First-principles data

[rVV10] vanadium pentoxide (space group P-1, No. 2), +1% uniaxial strain parallel to [100] (remark: without LO-TO splitting): highest phonon wavenumber at q = 0 (without LO–TO splitting) = 979 cm-1 [experiment: unstrained V2O5 (layered V2O5 (PDF 41-1426), Pmmn): highest zone-centre phonon = 996 cm⁻¹ (powder, operando Raman spectroscopy)]
[GGA-PBEsol] InSbSe2 (space group P4/mmm, No. 123): bulk modulus = 61 GPa